DFT results

1. Ag2HgSnS2Se2 (space group Fmm2): rVV10 volume 27.5 A^3/atom
2. Cs₃KAu₂Bi₂ (space group Pm): Hartree-Fock volume 49.6 A^3/atom
3. Au (space group Fm-3m), -3% biaxial strain in the (111) plane: N12 volume 16.9 A^3/atom [measured: unstrained Au (Fm-3m): volume = 16.88 Å³/atom (293 K, diffraction)]
4. Rb₂Ba₂AsSb (space group P4mm): DFT (r2SCAN) volume 47.7 A^3/atom
5. MgAuGa (space group F4̄3m): BEEF-vdW volume 21.2 A^3/atom [measured: MgAuGa (P-62m): volume = 17.62 Å³/atom (296 K, diffraction)]
6. MgCN2 (space group R-3m), +1% uniaxial strain along [0001]: DFT (r2SCAN) volume 10.9 A^3/atom
7. Pd₄CuSi₃ (space group P4/mmm): PET-MAD-S 1.6 (machine-learned potential) volume 13.7 A^3/atom
8. ordered AlP₀.₈As₀.₂ (space group I4̄m2), at a pressure of 4 GPa: DFT (r2SCAN) volume 20.1 A^3/atom
9. rutile SnO2 (space group P42/mnm), +2.4% biaxial strain in the (110) plane: rigid-ion Morse (force field) volume 12.4 A^3/atom [measured: unstrained SnO2 (P42/mnm): volume = 11.92 Å³/atom (diffraction)]
10. MgNb₂S₆ (space group C2/m): MACE-MPA-0 (machine-learned potential) (remark: doubtful: it relaxed to a cell whose proportions differ from the given one's by over 8%) volume 26.0 A^3/atom
11. CaScP (space group P4/nmm): DFT (PBEsol) volume 21.3 A^3/atom
12. SrGe₃Si (space group I4mm): DFT (PBEsol) volume 21.3 A^3/atom
13. Cu₂AlBS₄ (space group I4̄): DFT (r2SCAN) volume 16.2 A^3/atom
14. ordered Hf₁.₅Ti₀.₅Pb (space group Fmm2): DFT (PBEsol) volume 21.9 A^3/atom
15. Mg₃Al₃Sb₃SO₂ (space group Cm): DFT (r2SCAN) volume 22.3 A^3/atom
16. TiO2 (space group Pna21): rigid-ion Morse (force field) volume 23.3 A^3/atom [measured: TiO2 (P42/mnm): volume = 10.40 Å³/atom (diffraction)]
17. MgAgAl₄ (space group C2/m), +2.4% (001) biaxial strain: mBEEF volume 17.0 A^3/atom
18. Rb₂InBiBr₆ (space group R3): hybrid DFT (HSE06) volume 41.4 A^3/atom
19. La₃Y₃Bi₃Te₂Se (space group Cm): HISS volume 31.6 A^3/atom
20. Cs₂HfCl₆ (caesium hafnium chloride) (space group Fm3̄m): SG4 volume 32.2 A^3/atom
21. Ca₅Ag (space group P4/mmm): DFT (r2SCAN) volume 36.8 A^3/atom
22. AgAlTe₂ (silver aluminum ditelluride) (space group I4̄2d), -0.8% (110) biaxial strain: MACE-MPA-0+D3(BJ) (machine-learned potential) volume 30.0 A^3/atom [measured: unstrained AgAlTe2 (I-42d): volume = 29.31 Å³/atom (diffraction)]
23. Mn₂Bi (space group P4/nmm): DFT (PBEsol) (remark: not the ground state) volume 16.8 A^3/atom
24. MgFePt₂ (space group P4/mmm), -0.5% (001) biaxial strain: SevenNet-l3i5 (machine-learned potential) (remark: doubtful: it relaxed to a cell whose proportions differ from the given one's by over 8%) volume 14.3 A^3/atom
25. rocksalt hafnium(IV) carbide: DFT (PBEsol) volume 12.2 A^3/atom
26. HfGeO₄ (hafnium germanate) (space group Cmmm), +2% (001) biaxial strain: WC volume 11.4 A^3/atom [measured: unstrained HfGeO4 (I41/a): volume = 10.34 Å³/atom (diffraction)]
27. NaMgVO4 (space group Cmcm): MS1 volume 12.0 A^3/atom
28. hexagonal ZrO (space group P-62m): hybrid DFT (HSE06) volume 12.7 A^3/atom [measured: ZrO (Fm-3m): volume = 12.33 Å³/atom (diffraction)]
29. Ta₃Cr (space group P4/mmm), +2% (100) biaxial strain: DFT (r2SCAN) volume 16.7 A^3/atom
30. Ca2LaP2 (space group R-3m): r2SCAN+D3(BJ) volume 32.0 A^3/atom
31. orthorhombic silicon(IV) sulfide: PET-OMAD-S+D3(BJ) (machine-learned potential) volume 22.2 A^3/atom [measured: volume = 24.96 Å³/atom (diffraction)]
32. alpha-elemental tin, -2.4% (001) biaxial strain: DFT (LDA) volume 33.2 A^3/atom [measured: unstrained Sn (Fd-3m): volume = 34.19 Å³/atom (diffraction)]